Compound, Symmetry, Case, Functional, Remark, Result, expt.
chalcopyrite LiInTe2, I-42d, "Pb substituting for Li, 1 in 8", PBE, -, theoretical widest DOS gap near the Fermi level EF 0.773 eV; theoretical occupied-unoccupied gap 0.000 eV, "undoped LiInTe2 (tetragonal, I-42d): band gap = 1.5 eV (direct)"
C, I41/amd, "B substituting for C, under -1% of biaxial strain in the (001) plane, 1 in 32", PBEsol, -, theoretical widest DOS gap near the Fermi level EF 3.670 eV; theoretical occupied-unoccupied gap 0.000 eV, "undoped C (diamond, Fd-3m): band gap = 5.5 eV (300 K)"
2H delafossite copper aluminum dioxide, -, "neutral Cu antisite on the Al site, 32-atom supercell", HSE06, -, theoretical widest DOS gap near the Fermi level EF 2.057 eV; theoretical occupied-unoccupied gap 0.684 eV; largest atomic spin magnetic moment 0.945 μ_B, -
strontium titanium trioxide, P6₃/mmc, -, r²SCAN, -, theoretical widest DOS gap near the Fermi level EF 2.260 eV; theoretical occupied-unoccupied gap 2.260 eV, SrTiO3 (perovskite): band gap = 3.2 eV (approximate value)
α-VSO5, P4/n, -, r²SCAN, -, theoretical widest DOS gap near the Fermi level EF 1.409 eV; theoretical occupied-unoccupied gap 1.146 eV, -
pyrochlore La2Ti2O7, Fd-3m, "Sr substituting for La, 1 in 8", PBE, "doubtful: the moment doesn't fit the electron count, so bands are partly filled on this k-mesh", theoretical widest DOS gap near the Fermi level EF 2.837 eV; theoretical occupied-unoccupied gap 0.000 eV, undoped La2Ti2O7 (P21): optical gap = 4.0 eV
Zn2SSe, R3m, "neutral S vacancy, 28-atom cell", PBE0@PBE, -, theoretical widest DOS gap near the Fermi level EF 3.290 eV; theoretical occupied-unoccupied gap 3.290 eV, -
KLi4NbO5, P-1, -, r²SCAN, -, theoretical widest DOS gap near the Fermi level EF 4.495 eV; theoretical occupied-unoccupied gap 4.495 eV, -
C₂SiTi, P6₃mc, "neutral C self-interstitial, 32-atom supercell", HSE06, -, theoretical widest DOS gap near the Fermi level EF 0.907 eV; theoretical occupied-unoccupied gap 0.907 eV, -
Be₅O₆Zn, Cm, "neutral O self-interstitial, 36-atom supercell", r²SCAN, -, theoretical widest DOS gap near the Fermi level EF 5.155 eV; theoretical occupied-unoccupied gap 5.155 eV, -
cubic perovskite rubidium magnesium trifluoride, -, -, PBE+D3, -, theoretical widest DOS gap near the Fermi level EF 7.281 eV; theoretical occupied-unoccupied gap 7.281 eV, -
trigonal caesium antimony chloride, P321, "neutral O interstitial, 28-atom supercell", HSE06@PBE, -, theoretical widest DOS gap near the Fermi level EF 2.885 eV; theoretical occupied-unoccupied gap 2.885 eV, "undoped Cs3Sb2Cl9 (P321): optical gap = 2.86 eV (single crystal, 295 K, UV-vis absorption edge)"
CoBi2SnO6, R3, -, HSE06, doubtful, theoretical widest DOS gap near the Fermi level EF 3.037 eV, -
ordered W₀.₇₅Mo₀.₂₅S₁.₅Se₀.₅, Cm, -, HSE06@PBE, -, theoretical widest DOS gap near the Fermi level EF 1.270 eV; theoretical occupied-unoccupied gap 1.270 eV, -
Ba2ScTaO6, P4/mmm, -, HSE06, -, theoretical widest DOS gap near the Fermi level EF 2.420 eV; theoretical occupied-unoccupied gap 2.420 eV, "Ba2ScTaO6 (Fm-3m): band gap = 4.66 eV (powder, diffuse reflectance)"
LaY2ScO6, R3, "neutral Y-on-La antisite, 40-atom cell", PBE, -, theoretical widest DOS gap near the Fermi level EF 4.253 eV; theoretical occupied-unoccupied gap 4.253 eV, -